First-principles data

Within DFT (r2SCAN), K2PbIF6 [Fm-3m] is found to have a cell volume per atom of 24.2 A^3/atom.
Within DFT (LDA), BaInP [#109] is found to have a cell volume per atom of 28.3 A^3/atom.
rutile GeO2 [P42/mnm] was studied in DFT-PBE, where its lattice parameter a equals 4.486 Å, its c-axis length equals 2.908 Å, its density ρ equals 5.937 g cm⁻³, its average distance from each atom to its closest neighbor equals 1.901 Å and its shortest Ge–X distance (X any atom) equals 1.901 Å. As measured, GeO2 (P42/mnm) has a = 4.396, c = 2.863 Å (tetragonal) and a density of 6.239 g/cm³ (tetragonal, 298 K).
Pd2SeTe [P-6m2] was studied in DFT-PBE, where its cell volume per atom equals 20.4 A^3/atom.
Within DFT-PBE, CaPbZr2O6 [P4/mmm] is found to have a cell volume per atom of 14.4 A^3/atom.
Within AM05, calcite-type BInO3 is found to have a cell volume per atom of 10.7 A^3/atom. As measured, it has a volume of 10.36 Å³/atom (296 K, diffraction).
CrHfN [#65] was studied in DFT (r2SCAN), where its net spin moment equals 0.57 μB per atom.
Within DFT-PBE, BaMnSb2 [#139] (+0.5% (001) biaxial strain) is found to have a lattice parameter a of 4.482 Å, a c-axis length of 24.44 Å, a density ρ of 5.897 g cm⁻³, an average distance from each atom to its closest neighbor of 3.057 Å, a minimum distance from Sb to its nearest neighbors of 2.739 Å and a d_max from Sb to its first coordination shell of 3.169 Å. When unstrained BaMnSb2 (D023, I4/mmm) is measured, a = 4.53, c = 24.34 Å.
Al2GaInO6 [#146] ((0001) in-plane biaxial strain of -3.6%, no out-of-plane cell relaxation) was studied in DFT (LDA), where its electron effective mass m* equals 0.38 m_e.
C6Hf2NbTi3 [#12] ((001) in-plane biaxial strain of -3.6%, no out-of-plane cell relaxation) was studied in DFT-PBE, where its calculated bandgap energy equals 0.00 eV.
Within PBE+D3(BJ), α-SnO [P4/nmm] (+1.6% biaxial strain in the (100) plane, other dimensions held) is found to have an average distance from each atom to its closest neighbor of 2.248 Å, a minimum distance from O to its nearest neighbors of 2.248 Å and a d_max from O to its first coordination shell of 2.259 Å.
Within DFT (r2SCAN), EuSSeTl [#160] (constrained to the YbTlSSe lattice) (remark: doubtful) is found to have a near-Fermi-level density of states (DOS, window half-width ≈ 0.2 eV) of 0.768 states/eV per atom and a DOS spin polarization near EF of 54.84 %.